monoclinic C3MnVY2 (space group Cm) was studied in r2SCAN meta-GGA, where its calculated band gap equals 0.00 eV.
tetragonal CeCoNP (space group P4/nmm) was studied in r²SCAN+rVV10, where its formation energy equals -1.22 eV/atom.
Within r²SCAN+rVV10, tetragonal F8HfSi (space group P-42_1m) is found to have a net magnetic moment of 0.00 μB/atom.
chalcopyrite ZnSnP2 (space group I-42d) was studied in r²SCAN+rVV10, where its bulk modulus equals 76 GPa. In experiments on it, the bulk modulus is 69.4 GPa (chalcopyrite, 298 K).
Within r²SCAN+rVV10, CoNi2Zn2P2S2 (space group R-3m) is found to have a formation energy of -0.64 eV/atom.
Within r2SCAN meta-GGA, triclinic Mg3O5Ru (space group P-1) is found to have a largest atomic moment of 1.13 μB, a magnetisation of 0.00 T and a lead of parallel spins over the best other order of -5 meV per magnetic atom.
Within r2SCAN meta-GGA, hexagonal Be3CuTi2 (space group P6_3/mmc) is found to have a volume of 11.6 Å³/atom.
Within r2SCAN meta-GGA, trigonal Na3Sc2Se6Ti (space group P-3m1) (remark: the magnetic order is undecided) is found to have a largest atomic moment of 0.87 μB, a magnetisation of 0.04 T, a size of the spin polarisation at Fermi level of 100 % and a lead of parallel spins over the best other order of 0.0 meV per magnetic atom.
Within r2SCAN meta-GGA, Ca2La3Ge5 (space group Cmcm) (remark: the magnetic order is undecided) is found to have a net magnetic moment of 0.03 μB/atom.
Within r2SCAN meta-GGA, hexagonal N2W (space group P6_3/mmc) is found to have a volume of 9.5 Å³/atom. In experiments on N2W (R-3m), the volume is 13.18 Å³/atom (diffraction).
Within r2SCAN meta-GGA, tetragonal MoNbO6Sr2 (space group P4/mcc) is found to have a largest atomic moment of 1.21 μB, a magnetisation of 0.00 T and a lead of parallel spins over the best other order of -286 meV per magnetic atom.
hexagonal CuGaP (space group P6_3/mmc) was studied in r²SCAN+rVV10, where its formation energy equals -0.02 eV/atom.